First-principles data

[PET-OMAD-S (machine-learned potential)] K₃InCl₆ (R3̄): volume = 30.4 Å³ per atom [experiment: K3InCl6 (P21/c): volume = 27.65 Å³/atom (295 K, diffraction)]
[DFT-r2SCAN] V5Co (Cmmm): volume = 12.6 Å³ per atom
[DFT-HSE06] Cd₃Pt₄Li (I4/mmm): volume = 16.3 Å³ per atom
[DFT (LDA)] Cd₂Zn₃S₂Se₃ (Imm2), -2.25% axial strain in the [010] direction: volume = 22.4 Å³ per atom
[PET-MAD-S 1.6 (machine-learned potential)] Cs₂GeCl₄Br₂ (I4/mmm): volume = 31.9 Å³ per atom
[DFT-r2SCAN] ordered Si₁.₅Ge₀.₅C (Cm): volume = 14.0 Å³ per atom
[rVV10] boron nitride (Fmm2): volume = 9.2 Å³ per atom [experiment: BN (F-43m): volume = 5.91 Å³/atom (diffraction)]
[DFT-r2SCAN] Ti₅Pd (P4/mmm): volume = 16.7 Å³ per atom